Task: estimate the r²SCAN result for Tl3TaS4 (space group P-43m).
Answer: V/N 35.9 Å³ per atom
In experiments on Tl3TaS4 (I-43m), the volume is 28.20 Å³/atom (diffraction).

Task: estimate the r²SCAN result for Ag1 Gd1 Mg4 Pd4 (space group P4/m).
Answer: V/N 17.5 Å³ per atom

Task: estimate the r²SCAN result for CuSiO3 (space group Pmma).
Answer: V/N 11.7 Å³ per atom
In experiments on CuSiO3 (R-3), the volume is 15.50 Å³/atom (diffraction).

Task: estimate the PBE result for As2 Cd1 Sr2 (space group Cmc2_1).
Answer: V/N 29.4 Å³ per atom
Measurements on it find a volume of 28.52 Å³/atom (150 K, diffraction).

Task: estimate the PBE result for ReB2-type WB2 (space group P6_3/mmc) (spin polarization neglected).
Answer: V/N 9.6 Å³ per atom
In the lab, WB2 (P6/mmm) shows a volume of 8.03 Å³/atom (diffraction).

Task: estimate the r²SCAN+U result for Fe3Al2B3O12 (space group Ia-3d).
Answer: V/N 8.1 Å³ per atom

Q: What does r²SCAN give for Cu4 O5 (space group C2/c)?
A: The V/N is 10.6 Å³ per atom.

Q: What does r²SCAN+rVV10 give for Cl6 Os1 Re1 (space group P-31m)?
A: The V/N is 23.2 Å³ per atom.

Task: estimate the r²SCAN result for Be1 Cs1 Nb1 O4 (space group P6_3).
Answer: V/N 17.7 Å³ per atom

Task: estimate the r²SCAN result for scheelite-type KReO4.
Answer: V/N 16.9 Å³ per atom
Measurements on KReO4 (I41/a) find a volume of 16.92 Å³/atom (diffraction).

Q: What does r²SCAN+rVV10 give for AgRhRuBr6 (space group Fdd2)?
A: The V/N is 25.1 Å³ per atom.

Task: estimate the r²SCAN result for Be1 Ir5 P1 Ta1 (space group P4/mmm).
Answer: V/N 13.2 Å³ per atom

Task: estimate the r²SCAN result for ThNi2Be2 (space group I4/mmm).
Answer: V/N 14.1 Å³ per atom

Task: estimate the r²SCAN result for Bi2 Li8 O7 (space group C2/m).
Answer: V/N 11.9 Å³ per atom

Task: estimate the PBE result for CeCo2Si2 (space group I4/mmm).
Answer: V/N 15.2 Å³ per atom
In the lab, it shows a volume of 15.34 Å³/atom (diffraction).

Task: estimate the r²SCAN+U result for Cl6 Cr1 Ru1 (space group P2/c).
Answer: V/N 23.8 Å³ per atom

Q: What does PBE give for La3HgN (space group Pm-3m)?
A: The V/N is 26.7 Å³ per atom.

Task: estimate the r²SCAN result for Ga1 Ge2 La2 (space group Amm2).
Answer: V/N 24.9 Å³ per atom

Task: estimate the PBE result for Sm2 Tl1 (space group P6_3/mmc).
Answer: V/N 30.2 Å³ per atom
When it is measured, the volume is 29.11 Å³/atom (diffraction).

Q: What does r²SCAN give for Cd1 Nb2 Ni3 Sn3 (space group I-4m2)?
A: The V/N is 18.3 Å³ per atom.

Task: estimate the r²SCAN result for Cl1 Dy1 S1 (space group P2_1/c).
Answer: V/N 24.5 Å³ per atom

Q: What does r²SCANh give for Au1 O2 Sc1 (space group R-3m)?
A: The V/N is 13.7 Å³ per atom.

Task: estimate the r²SCAN result for Cl2 Pd1 (space group C2/m).
Answer: V/N 24.7 Å³ per atom
As measured, Cl2 Pd1 (Pnnm) has a volume of 23.33 Å³/atom (diffraction).

Q: What does r²SCAN give for Rh2 Sc1 Sn2 (space group Pmmn)?
A: The V/N is 19.1 Å³ per atom.